Calculated properties

ordered Si₀.₇₅Ge₀.₂₅ in Cc
functional: PET-OMAD-S (machine-learned potential)
atomic volume: 18.6 A^3/atom

Sc2InGaAl4O12 in P1
functional: MACE-MPA-0 (machine-learned potential)
atomic volume: 11.4 A^3/atom

Al₃GaSb₂Bi₂ in C2
functional: GGA-PBE
atomic volume: 31.7 A^3/atom

TaMo5 in Cmmm
functional: EAM (force field)
atomic volume: 15.9 A^3/atom

GaB₃P₄ in P4̄3m
functional: WC
atomic volume: 13.7 A^3/atom

ordered Cd₀.₂₅Zn₀.₇₅O in Cm
functional: GGA-PBEsol
atomic volume: 12.8 A^3/atom

cubic CaTiO3 in Pm-3m
functional: PBEsol+U
atomic volume: 11.6 A^3/atom
experiment: CaTiO3 (Pnma): volume = 11.18 Å³/atom (diffraction)

scandium yttrium indium oxide (Sc₂YInO₆) in R3
functional: LDA
atomic volume: 12.1 A^3/atom

PtPb₄ intermetallic in P4/nbm
functional: EAM (force field)
remark: doubtful: it relaxed to a cell whose proportions differ from the given one's by over 8%
atomic volume: 29.1 A^3/atom
experiment: volume = 26.55 Å³/atom (diffraction)

ordered MoS₁.₂₅Se₀.₇₅ in Pm
functional: PBE+D3(BJ)
atomic volume: 18.2 A^3/atom

TlVC2 in R3m
functional: PET-OMAD-S (machine-learned potential)
atomic volume: 14.2 A^3/atom

SnSi₂Ge₃ in Imm2
functional: SevenNet-0 (machine-learned potential)
atomic volume: 24.1 A^3/atom

AlGaTeSe in Pm
functional: PET-OMat-S+D3(BJ) (machine-learned potential)
atomic volume: 27.2 A^3/atom

RuCuAl4 in P4/nmm
functional: GGA-PBE
atomic volume: 16.6 A^3/atom

GaInO3 in R3c
functional: MACE-MPA-0 (machine-learned potential)
atomic volume: 11.4 A^3/atom
experiment: GaInO3 (P63/mmc): volume = 11.42 Å³/atom (diffraction)

rock salt SrSe
functional: LDA
atomic volume: 28.9 A^3/atom
experiment: volume = 30.23 Å³/atom (diffraction)